Ga2PSb (space group R3m), -1% biaxial strain in the (0001) plane / DFT-r2SCAN / unit cell dimension a 4.056 Å / cell length c 20.24 Å / mass per unit volume 5.048 g/cm^3 / ⟨dNN⟩ 2.428 Å / shortest Ga nearest-neighbour distance 2.353 Å / distance from gallium to the furthest atom in its first coordination sphere 2.649 Å
ordered GeS₀.₅Se₀.₅, freestanding sheet / PBE+SOC / electron affinity (EA) 3.33 eV
W4S3Se5 (space group P3m1) / revTPSS / electron effective mass 0.42 m_0
Cr₃WO₈ (space group Cmmm, no. 65), (001)-plane biaxial strain: -0.8% / DFT-PBEsol / theoretical energy gap 0.00 eV
tetragonal GeO₂, under 12 GPa pressure / rigid-ion Morse (force field) / V/N 9.0 Å³/atom; vs expt.: GeO2 (P42/mnm) at ambient pressure: volume 9.23 Å³/atom (diffraction)
ordered GaTe₀.₅Se₀.₅ (space group P3m1, no. 156) / DFT (LDA) (remark: doubtful: it includes the strain energy of another functional's geometry) / formation energy per atom -0.41 eV/atom
RuCoNiGe6 (space group P3m1) / MACE-MPA-0 (machine-learned potential) / incompressibility 121 GPa
ZrSF₂ (space group P4/mmm, no. 123) / DFT-PBEsol / V/N 21.0 Å³/atom
kyanite (Al2SiO5) (space group P-1), at 3 GPa / DFT-r2SCAN / theoretical smallest direct gap 6.917 eV; vs expt.: Al2SiO5 (kyanite, P-1) at ambient pressure: band gap 9.4 eV (300 K, normal-incidence specular reflectance)
MoW₂Si₆ (space group C222, no. 21), (001)-plane biaxial strain: +1% / CHGNet 0.3.0 (machine-learned potential) / min. optical phonon freq. at Γ (imag. as negative) 22.30 1/cm
NbRu2Al (space group Fm-3m) / BLYP / V/N 15.3 Å³/atom; vs expt.: volume 14.43 Å³/atom (diffraction)
Mo₂TiN₃ (space group P3̄m1, no. 164) / PET-OMat-S (machine-learned potential) / V/N 10.0 Å³/atom
AgWK₂F₆ (space group Fm3̄m, no. 225) / DFT-PBEsol / V/N 17.4 Å³/atom
TiNbNi4Al2 (space group P4/mmm) / PET-OMat-S (machine-learned potential) / incompressibility 172 GPa
Li₂SiWO₆ (space group P4/m, no. 83) / DFT-PBEsol / V/N 9.5 Å³/atom
AuLi₃B₄C₄ (space group P2/m, no. 10) / DFT-PBE / Au-site bond length averaged over the 18 nearest neighbours 2.781 Å
AlGaIn₂N₄ (space group Pm, no. 6), (010)-plane biaxial strain: +1% / MACE-MPA-0 (machine-learned potential) / E(ε) − E(0) 2.289 meV per atom / average in-plane stress (σxx + σyy)/2 (tensile > 0) 2.731 GPa
WTaSe₂S₂, freestanding sheet / DFT (LDA) / DOS within ~0.2 eV of EF 0.481 states/eV per atom
AlV₂C MAX phase, uniaxial [0001] strain of +2% / DFT-PBE / DOS within ~0.2 eV of EF 0.566 states/eV per atom
thiospinel Ni₂CoS₄ (space group Fd3̄m, no. 227), (100)-plane biaxial strain: -1% / DFT (LDA) / V/N 13.6 Å³/atom
Ta₂ScYO₈ (space group C2, no. 5) / DFT-PBE (remark: doubtful) / electron effective mass 1.47 m_0
ZrSi₃O₈ (space group C2/m, no. 12) / DFT-PBEsol / Zr-site bond length averaged over the 6 nearest neighbours 2.054 Å
Pb₄P₂S₅Te₂ (space group R3̄m, no. 166) / r²SCAN+rVV10 / formation energy per atom -0.35 eV/atom
CdZnLi₂P₂ (space group P4̄m2, no. 115), uniaxial [100] strain of +2% / CHGNet 0.3.0 (machine-learned potential) / min. optical phonon freq. at Γ (imag. as negative) 60.05 1/cm
Al₃In₃N₄P₂ (space group P3m1, no. 156) / DFT-PBE / V/N 16.3 Å³/atom
SnSi₂O₆ (space group C222, no. 21), uniaxial [010] strain of +3% / DFT-PBE / V/N 16.6 Å³/atom
zinc-blende ZnS (space group F-43m), +0.8% biaxial strain in the (001) plane / PBEsol0 / theoretical smallest direct gap 3.690 eV; vs expt.: unstrained ZnS (β, F-43m): band gap 3.6 eV (0 K)
GeF₂ (space group P2₁2₁2₁, no. 19), (100)-plane biaxial strain: +0.5% / rev-vdW-DF2 / electron effective mass 1.18 m_0
Sn₂BiKO₆ (space group P4/mmm, no. 123) / DFT-PBEsol / mass per unit volume 7.294 g/cm^3 / unit cell dimension a 4.045 Å
CdPbSeTe (space group R3m, no. 160) / PET-OMat-S (machine-learned potential) / min. optical phonon freq. at Γ (imag. as negative) 43.76 1/cm
ordered Mg₀.₅Cd₀.₅S (space group R3m, no. 160) / DFT-PBE / incompressibility 55 GPa
ordered Hg₀.₅Zn₀.₅Se (space group P3m1, no. 156), P3m1 ordered phase, 12% dissimilar pairs / DFT-r2SCAN / formation energy per atom -0.51 eV/atom